First-principles data

Compound & Symmetry & System & Functional & Result & expt. \\
\hline
VWP2Cl2 & P-6m2 & - & PBE+D3(BJ) & density ρ 6.318 g cm⁻³; average nearest-neighbor distance ⟨d_NN⟩ 2.479 angstrom; a 2.930 angstrom; unit cell dimension c 13.00 angstrom; avg. NN distance at the V site (6 neighbors) 2.445 angstrom & - \\
Hg4SiS6 & Cc & - & DFT-PBEsol & density ρ 6.639 g cm⁻³; average nearest-neighbor distance ⟨d_NN⟩ 2.346 angstrom; cell length b 7.127 angstrom; angle between the a and c axes of the conventional cell 110.1 deg; avg. NN distance at the Hg site (4 neighbors) 2.582 angstrom & density 6.67 g/cm³ (monoclinic), a = 12.302, b = 7.103, c = 12.279 Å (powder, on the paper's own axes) \\
InAg3O2 & R-3m & - & DFT-PBE & density ρ 6.496 g cm⁻³; average nearest-neighbor distance ⟨d_NN⟩ 2.138 angstrom; a 6.492 angstrom; unit cell dimension c 9.885 angstrom; avg. NN distance at the Ag site (2 neighbors) 2.094 angstrom & - \\
TiLiC2O6 & R32 & - & DFT-PBE & density ρ 2.853 g cm⁻³; average nearest-neighbor distance ⟨d_NN⟩ 1.473 angstrom; a 4.652 angstrom; unit cell dimension c 16.28 angstrom; avg. NN distance at the Ti site (6 neighbors) 2.075 angstrom & - \\
In2ZnSe4 & Fd-3m & - & DFT-PBEsol & density ρ 5.919 g cm⁻³; average nearest-neighbor distance ⟨d_NN⟩ 2.556 angstrom; a 11.11 angstrom; avg. NN distance at the Se site (4 neighbors) 2.670 angstrom & In2ZnSe4 (tetragonal): density 5.36 g/cm³ (directly measured) \\
calcite-type FeBO3 & - & AFM, alternating (0001) planes & DFT-r2SCAN & density ρ 4.269 g cm⁻³; average nearest-neighbor distance ⟨d_NN⟩ 1.509 angstrom & FeBO3 (trigonal, R-3c): density 4.28 g/cm³ (298 K, X-ray density) \\
rock-salt AgCl & Fm-3m & started as P21/m & DFT-PBEsol & density ρ 5.900 g cm⁻³; average nearest-neighbor distance ⟨d_NN⟩ 2.722 angstrom; a 5.444 angstrom; min. NN distance for Ag 2.722 angstrom & density 5.56 g/cm³ (cerargyrite, given as specific gravity), a = 5.556 Å (rock salt) \\
Ni2In-type Rb2S & - & - & DFT-PBEsol & density ρ 3.543 g cm⁻³; average nearest-neighbor distance ⟨d_NN⟩ 3.324 angstrom; a 5.471 angstrom; unit cell dimension c 7.340 angstrom; min. NN distance for Rb 3.159 angstrom & Rb2S (Fm-3m): density 2.91 g/cm³ (293 K) \\